Calculated properties

## hexagonal FeSe in P63/mmc, #194, As_{Se} defect, 12.5% As
PBE results
electronic DOS in a window of about ±0.4 eV centered on the Fermi energy: 1.111 states/eV per atom
spin polarization P close to the Fermi level: -42.57 %
M_tot per cell: 17.48 Bohr magnetons
maximum local spin moment: 2.254 Bohr magnetons

## alpha-Fe
PBE results
electronic DOS in a window of about ±0.4 eV centered on the Fermi energy: 0.922 states/eV per atom
spin polarization P close to the Fermi level: 36.45 %
maximum local spin moment: 2.138 Bohr magnetons
experiment: ordered moment 2.2 μB (for Fe, by neutron scattering)

## Al4CuRh in I422, #97
LDA results
electronic DOS in a window of about ±0.4 eV centered on the Fermi energy: 0.425 states/eV per atom

## Zn3Ti3N in Fd-3m, #227
MS2 results
electronic DOS in a window of about ±0.4 eV centered on the Fermi energy: 0.672 states/eV per atom

## CSi5 in C2/m, #12
LDA results
electronic DOS in a window of about ±0.4 eV centered on the Fermi energy: 0.076 states/eV per atom

## SnMg3 in Cmmm, #65
revPBE results
electronic DOS in a window of about ±0.4 eV centered on the Fermi energy: 0.407 states/eV per atom

## Al3Hf2 in Fdd2, #43, Al_{i}⁰ defect, 30-atom cell
PBEsol results
electronic DOS in a window of about ±0.4 eV centered on the Fermi energy: 0.433 states/eV per atom

## Hf2S2TeSe in P3m1, #156, Se_{Te}⁰ defect (site 1 of 2), 36-atom cell
PBE+D3(BJ) results
remark: doubtful
electronic DOS in a window of about ±0.4 eV centered on the Fermi energy: 0.143 states/eV per atom

## PdCo3Si4 in R3, #146, Co_{Pd}⁰ defect, 32-atom cell
PBE results
electronic DOS in a window of about ±0.4 eV centered on the Fermi energy: 0.338 states/eV per atom

## SnGe in P3m1, #156, Sb_{Ge} defect (next to 4 Ge), 1 in 12
PBEsol results
electronic DOS in a window of about ±0.4 eV centered on the Fermi energy: 0.195 states/eV per atom

## Al2RhRu in P4/mmm, #123, Pd_{Rh} defect, 1 in 8
PW91 results
remark: doubtful
electronic DOS in a window of about ±0.4 eV centered on the Fermi energy: 0.350 states/eV per atom

## HfTi2 in P-3m1
AM05 results
remark: doubtful: the average over energy may be far from the value at the Fermi level itself, and can even change the other way
electronic DOS in a window of about ±0.4 eV centered on the Fermi energy: 1.156 states/eV per atom

## Ti2CO in R-3m, #166, V_{Ti}⁰ defect, 28-atom cell
PBE results
electronic DOS in a window of about ±0.4 eV centered on the Fermi energy: 0.335 states/eV per atom

## WNbS2Se2 in P-6m2, #187, W_{Nb}⁰ defect, 24-atom cell
PBE results
remark: doubtful
electronic DOS in a window of about ±0.4 eV centered on the Fermi energy: 0.317 states/eV per atom

## fcc Cu
PW91 results
electronic DOS in a window of about ±0.4 eV centered on the Fermi energy: 0.280 states/eV per atom

## MoW2NbSe8 in P3m1, #156, Sb_{W} defect (site 2 of 2), 1 in 8
r²SCAN results
remark: doubtful
electronic DOS in a window of about ±0.4 eV centered on the Fermi energy: 0.277 states/eV per atom

## Si5C4Ge in Cm, #8, V_{Si}⁰ defect (site 3 of 5), 30-atom cell
GFN1-xTB (tight binding) results
electronic DOS in a window of about ±0.4 eV centered on the Fermi energy: 0.273 states/eV per atom

## SnGe5Si2 in P3m1, #156, As_{Si} defect (site 2 of 2), 1 in 8
LDA results
electronic DOS in a window of about ±0.4 eV centered on the Fermi energy: 0.129 states/eV per atom

## body-centered cubic Nb
PBE results
electronic DOS in a window of about ±0.4 eV centered on the Fermi energy: 1.377 states/eV per atom
unscreened plasma energy averaged over polarisation directions: 9.103 eV
directionally averaged resistivity–mean free path product: 3.953 10⁻¹⁶ Ω m²
experiment: plasma energy 7.91 eV (from infrared Drude fit, optical), product of resistivity and mean free path 3.72 10⁻¹⁶ Ω m² (the material constant of Mayadas et al.)

## Co2YGe2 in I4/mmm, #139, Co_{Ge}⁰ defect, 25-atom cell
LDA results
remark: doubtful: the average over energy may be far from the value at the Fermi level itself, and can even change the other way
electronic DOS in a window of about ±0.4 eV centered on the Fermi energy: 0.801 states/eV per atom

## TaHgO3 in Pm-3m, #221, V_{O}⁰ defect, 40-atom cell
PBE results
electronic DOS in a window of about ±0.4 eV centered on the Fermi energy: 0.246 states/eV per atom

## Au3In2Ga4 in P-3m1
PBE results
electronic DOS in a window of about ±0.4 eV centered on the Fermi energy: 0.318 states/eV per atom

## Cu3InO2 in R-3m, #166, Hg_{In} defect, 1 in 4
PW91 results
remark: doubtful
electronic DOS in a window of about ±0.4 eV centered on the Fermi energy: 0.154 states/eV per atom

## fcc Ru, Fe_{Ru} defect, 1 in 27
LAK results
electronic DOS in a window of about ±0.4 eV centered on the Fermi energy: 1.071 states/eV per atom
spin polarization P close to the Fermi level: -0.31 %
M_tot per cell: 1.003 Bohr magnetons
maximum local spin moment: 3.261 Bohr magnetons

## CdAuLi2 in Fm-3m, #225, Hg_{Au} defect, 25% Hg
PBEsol results
remark: doubtful
electronic DOS in a window of about ±0.4 eV centered on the Fermi energy: 0.328 states/eV per atom

## Sn3GaZr5 in P63/mcm, #193
r²SCAN results
electronic DOS in a window of about ±0.4 eV centered on the Fermi energy: 0.559 states/eV per atom

## Ga2NP in R3m, Ge substituting for P, 1 in 7
PBE results
electronic DOS in a window of about ±0.4 eV centered on the Fermi energy: 0.139 states/eV per atom

## Li6AgZn in R-3m, neutral Ag-on-Zn antisite, 32-atom cell
r2SCAN+SOC results
electronic DOS in a window of about ±0.4 eV centered on the Fermi energy: 0.378 states/eV per atom

## SnInK in F-43m, #216
optB88-vdW results
electronic DOS in a window of about ±0.4 eV centered on the Fermi energy: 0.180 states/eV per atom

## Ta2Si in I4/mcm, neutral Si-on-Ta antisite, 24-atom cell
PBE results
electronic DOS in a window of about ±0.4 eV centered on the Fermi energy: 0.582 states/eV per atom

## VZrP in Pnma, #62, Vac_{V}⁰ defect, 24-atom cell
PBEsol results
electronic DOS in a window of about ±0.4 eV centered on the Fermi energy: 0.528 states/eV per atom

## SiSn in Ama2, #40
PBEsol results
electronic DOS in a window of about ±0.4 eV centered on the Fermi energy: 0.400 states/eV per atom